PW91 gives Cs3Rb in Fm-3m an average volume per atom of 80.9 Å3/atom.

PET-OMat-S (machine-learned potential) gives HfZr3C3N in R3m an average volume per atom of 12.7 Å3/atom.

DFT-PBEsol predicts that orthorhombic PtSi in Pnma (-1.2% biaxial strain in the (001) plane) has an average volume per atom of 14.7 Å3/atom. When unstrained PtSi (Pnma) is measured, the volume is 14.79 Å³/atom (diffraction).

DFT-PBE gives InN2Sc in R-3m (at 6 GPa) an average volume per atom of 11.9 Å3/atom.